Calculated properties

## CuTcO4 (Cmcm)
r2SCAN results
volume: 13.0 Å³ per atom

## YbGa2Se4 (Cccm, no. 66)
r²SCAN+rVV10 results
volume: 24.4 Å³ per atom

## La2Ru2GaSn (Cm, no. 8)
r2SCAN results
volume: 22.9 Å³ per atom

## MnNi4Ga (C2/m, no. 12)
r2SCAN results
volume: 11.3 Å³ per atom

## C22H28Cl6O9 (R3m)
r²SCAN+rVV10 results
volume: 10.1 Å³ per atom

## AuSn2SeS3 (R-3m, no. 166)
r²SCAN+rVV10 results
volume: 25.2 Å³ per atom

## Sr2InO3F (P4/nmm, no. 129)
r2SCAN results
volume: 15.7 Å³ per atom

## Cu3O2 (R-3m, no. 166)
r2SCAN results
volume: 12.6 Å³ per atom

## C7H16N2O4 (P2_1, no. 4)
r²SCAN+rVV10 results
volume: 8.1 Å³ per atom

## Hg2GaBr (P21/m)
r²SCAN+rVV10 results
volume: 26.3 Å³ per atom

## U2OsAl3 (P6_3/mmc, no. 194)
r2SCAN results
volume: 18.8 Å³ per atom

## GdAgZnP2 (P3m1, no. 156)
r2SCAN results
volume: 19.6 Å³ per atom

## Sr2Hg(BO3)2 (C2/m, no. 12)
r2SCAN results
volume: 12.8 Å³ per atom

## K2Ce2PuSe6 (C2/m, no. 12)
r²SCAN+rVV10 results
volume: 32.7 Å³ per atom

## Sc3Pd2Ga7 (Cmmm)
r2SCAN results
volume: 17.6 Å³ per atom

## Cs2B6H6 (Fm-3m, no. 225)
r2SCAN results
volume: 15.7 Å³ per atom
observed: volume 15.62 Å³/atom (diffraction)